Calculated properties

PBE+U predicts that Fe₃PO₄F₃ in R3 has a largest local magnetic moment (spin contribution) of 3.750 μB. PW91 gives a sheet of CoCl2 (+1.5% uniaxial strain along a shortest lattice vector, other dimensions held) a largest local magnetic moment (spin contribution) of 2.517 μB, a strain energy of 0.874 meV atom⁻¹ and a uniaxial stress (tension positive) of 0.530 N/m. PBE+U predicts that ScAg₂NiF₇ in Imma has a largest local magnetic moment (spin contribution) of 1.840 μB. r2SCAN gives Li₇Cr₅O₁₂ in C2/m a largest local magnetic moment (spin contribution) of 2.870 μB. PBEsol gives CdMnTe2 in Cm (+1.5% uniaxial strain along [010]) a largest local magnetic moment (spin contribution) of 4.011 μB, a strain energy of 0.798 meV atom⁻¹ and a tension-positive uniaxial stress of 0.568 GPa. PBE predicts that Lu₂Mn₁₇C₃ in R3̄m has a largest local magnetic moment (spin contribution) of 1.730 μB. HSEsol gives a 2D sheet of ordered CrI₀.₅Br₂.₅ (strained +2% along both in-plane axes) a largest local magnetic moment (spin contribution) of 3.123 μB. r2SCAN predicts that K₆CoGe₂O₈ in P1̄ has a largest local magnetic moment (spin contribution) of 2.620 μB. PBEsol gives HgMnSSe in Cm ((001) biaxial strain, ε = +1.5%) a largest local magnetic moment (spin contribution) of 4.095 μB, a strain energy of 2.339 meV atom⁻¹ and a half-trace of the in-plane stress tensor (compression negative) of 1.096 GPa. PBE predicts that NaMnAs in P4/nmm (+2.4% biaxial (110) strain at constant perpendicular cell length) has a largest local magnetic moment (spin contribution) of 3.365 μB. Measurements on unstrained NaMnAs (P4/nmm) find an ordered moment of 4.01 μB (powder, for Mn, 14 K, neutron diffraction). mBJ predicts that SrFe₂HfO₆ in R3 ((0001) biaxial strain, ε = +2%) has a largest local magnetic moment (spin contribution) of 4.035 μB. PBEsol predicts that KFeCl₃ in Pnma ((010) biaxial strain, ε = -1.5%) has a largest local magnetic moment (spin contribution) of 3.384 μB, a strain energy of 2.171 meV atom⁻¹ and a half-trace of the in-plane stress tensor (compression negative) of -0.365 GPa. Experimentally, unstrained KFeCl3 (Pnma) has an ordered moment of 4.1 μB (for Fe, 4.2 K, neutron diffraction). PBEsol gives MnS in R-3m (+3% biaxial strain in the (10-10) plane, other dimensions held) a largest local magnetic moment (spin contribution) of 4.126 μB, a strain energy of 16.01 meV atom⁻¹ and a half-trace of the in-plane stress tensor (compression negative) of 5.250 GPa. Experiment gives unstrained MnS (α, Fm-3m) an ordered moment of 5 μB (for Mn, 4.2 K). BLYP predicts that triclinic NiV₂O₆ has a largest local magnetic moment (spin contribution) of 1.403 μB. PBE+U predicts that Cr9Cu3O16 in C2 has a largest local magnetic moment (spin contribution) of 3.070 μB. HSEsol predicts that BaCr₂Bi₂O in P4/mmm has a largest local magnetic moment (spin contribution) of 3.455 μB. revPBE predicts that NiO in R3̄m has a largest local magnetic moment (spin contribution) of 1.328 μB. Experiment gives NiO (R-3m) an ordered moment of 1.8 μB (NaCl type, rhombohedrally distorted, for Ni). PBE+U gives Sr2NiGe2O7 in P21212 a largest local magnetic moment (spin contribution) of 1.800 μB. PBE predicts that TaFeGe in Pnma has a largest local magnetic moment (spin contribution) of 0.000 μB. PBE+U predicts that NaAg₂VF₆ in P2₁/c has a largest local magnetic moment (spin contribution) of 1.900 μB. vdW-DF predicts that β-Mn2V2O7 in C2/m (+2.4% uniaxial strain along [010], other dimensions held) has a largest local magnetic moment (spin contribution) of 4.428 μB, a strain energy of 3.200 meV atom⁻¹ and a tension-positive uniaxial stress of 3.189 GPa. When unstrained Mn2V2O7 (alpha, triclinic, P-1) is measured, the ordered moment is 5.19 μB (single crystal, for Mn, 4 K, single-crystal neutron diffraction refinement). WC+U predicts that hexagonal Gd₂O₃ (+2% biaxial (0001) strain at constant perpendicular cell length) has a largest local magnetic moment (spin contribution) of 6.997 μB. LDA+U gives ilmenite-type MnSnO3 in R-3 (-1.5% biaxial strain in the (0001) plane) a largest local magnetic moment (spin contribution) of 4.605 μB. PBE+U predicts that CsCoAlF6 in Imma has a largest local magnetic moment (spin contribution) of 2.810 μB. mBJ predicts that Hf₂TiVO₈ in Cm has a largest local magnetic moment (spin contribution) of 0.925 μB. PBEsol gives MnP-type FeP in Pnma (+2.25% [010]/[001] shear strain) a largest local magnetic moment (spin contribution) of 0.592 μB, a strain energy of 2.874 meV atom⁻¹ and a stress in shear of 3.679 GPa. Experiment gives unstrained FeP (MnP-type orthorhombic, helimagnetic, Pnma) an ordered moment of 0.46 μB (for Fe, neutron diffraction). mBJ gives Co2SnWO7 in Cm a largest local magnetic moment (spin contribution) of 2.774 μB. PBEsol gives Pb₂NiWO₆ in Fm3̄m a largest local magnetic moment (spin contribution) of 1.586 μB. LDA gives Fe in Fm-3m (remark: doubtful) a largest local magnetic moment (spin contribution) of 0.023 μB. As measured, Fe (γ, Fm-3m) has an ordered moment of 0.7 μB (for Fe, neutron diffraction). PBE+D3(BJ) predicts that CdCl2-type NiCl2 in R-3m (-4.5% biaxial strain in the (0001) plane, other dimensions held) has a largest local magnetic moment (spin contribution) of 1.421 μB, a strain energy of 35.88 meV atom⁻¹ and a half-trace of the in-plane stress tensor (compression negative) of -6.830 GPa. As measured, unstrained NiCl2 (R-3m) has an ordered moment of 2.11 μB (for Ni). HSEsol predicts that Zr11VO24 in Pmm2 (+1% biaxial strain in the (001) plane) has a largest local magnetic moment (spin contribution) of 0.778 μB. r2SCAN gives Sr₂SnRuO₆ in C2/m a largest local magnetic moment (spin contribution) of 1.482 μB.